| Crystal | Symmetry | System | experimental value | Functional | Remark | Result |
|---|---|---|---|---|---|---|
| CoRuSc2 | P4/mmm | - | - | LDA | - | atomic volume 14.7 Å3/atom |
| AlIn3Sb4 | P-43m | - | - | r2SCAN | - | calculated bandgap energy 0.52 eV |
| Ca2FN2 | C2/c | -1% biaxial strain in the (001) plane | - | PET-OMat-S (machine-learned potential) | - | lowest ω_opt(Γ) (< 0 if imaginary) 126.5 1/cm |
| MgTe2 | I4/mcm | - | - | PBEsol | - | lowest ω_opt(Γ) (< 0 if imaginary) 30.73 1/cm |
| Na2PdS2 | Cmc21 | - | - | PBEsol | - | atomic volume 19.7 Å3/atom |
| Mg2CoPtSb2 | P-4m2 | - | - | r2SCAN-L | - | electronic density of states near the Fermi level (within about 0.4 eV) 0.636 states/eV per atom |
| CsRhSe2 | R3m | - | - | PET-OMAD-S (machine-learned potential) | - | B0 58 GPa |
| Cs3Li3P2 | R-3m | on the lattice of Cs3Li3As2 | - | MACE-MPA-0 (machine-learned potential) | without LO-TO splitting | highest-frequency Γ mode without LO–TO splitting 458 1/cm |
| NSbTe | P21/c | +1% biaxial strain in the (001) plane | - | LDA | doubtful: the cells may differ in a second way, such as a distortion that only some of them made, so their differences needn't come from the stated change | calculated bandgap energy 0.72 eV |
| GaGe2Sb | I-42d | at 6 GPa | - | r2SCAN | - | lowest ω_opt(Γ) (< 0 if imaginary) 53.12 1/cm |
| Ag2CdSe3SiTe | Cm | +3% biaxial strain in the (100) plane, other dimensions held | - | DD-PBE0 | - | calculated bandgap energy 0.94 eV |
| BaSn2 | P-3m1 | - | volume = 34.65 Å³/atom (293 K, diffraction) | SevenNet-0 (machine-learned potential) | - | atomic volume 36.8 Å3/atom |
| B2BaMgO5 | C2 | - | - | SevenNet-0+D3(BJ) (machine-learned potential) | - | B0 54 GPa |
| PdPt | P-6m2 | - | - | r2SCAN | - | electronic density of states near the Fermi level (within about 0.2 eV) 1.849 states/eV per atom; mean Fermi speed 2.959 10⁵ m/s; direction-averaged ωp 6.585 eV; in-plane Drude plasma frequency 7.381 eV; intraband plasma energy for polarisation parallel to the c axis 4.595 eV; product of resistivity and electron mean free path, averaged over directions 5.116 10⁻¹⁶ Ω m² |
| MnNiTaTi | F-43m | - | - | TPSS | - | electronic density of states near the Fermi level (within about 0.2 eV) 1.126 states/eV per atom; mean Fermi speed 2.842 10⁵ m/s |
| C3MoTiW | P-6 | - | - | r2SCAN | - | atomic volume 10.5 Å3/atom |
| Ta3NbAsP3 | Cm | - | - | PBEsol | - | atomic volume 15.9 Å3/atom |
| orthorhombic-II HfO2 | - | -1% uniaxial strain along [010] | unstrained HfO2 (phase not stated): electronic permittivity = 4 (refractive index squared), refractive index = 1.95 (infrared) | PBEsol | - | lowest ω_opt(Γ) (< 0 if imaginary) 85.93 1/cm; average high-frequency dielectric constant 5.785; zero-frequency electronic refractive index (directional average) 2.405 |
| PbTe | P63/mmc | - | PbTe (rocksalt, Fm-3m): smallest direct gap = 0.32 eV (300 K) | HSE06 | - | calculated direct gap Eg,dir 0.490 eV |
| NiP2 | P21/c | - | NiP2 (C2/c): volume = 14.50 Å³/atom (diffraction) | PET-OMAD-S (machine-learned potential) | - | atomic volume 13.6 Å3/atom |
| Ag2BaCa3Ir2N2 | Fmmm | - | - | PBEsol | - | atomic volume 20.2 Å3/atom |
| AgAlSe2 | P3m1 | +0.75% uniaxial strain along [1-100] | unstrained AgAlSe2 (I-42d): volume = 23.83 Å³/atom (diffraction) | PBEsol+D3(BJ) | - | atomic volume 20.2 Å3/atom |
| AuGa2In | P4/mmm | - | - | r2SCAN | - | ρλ along the c-axis 8.866 10⁻¹⁶ Ω m² |
| MgS2Te2Zn3 | C2 | -0.8% uniaxial strain along [100] | - | evGW0@r2SCAN | - | calculated bandgap energy 3.06 eV |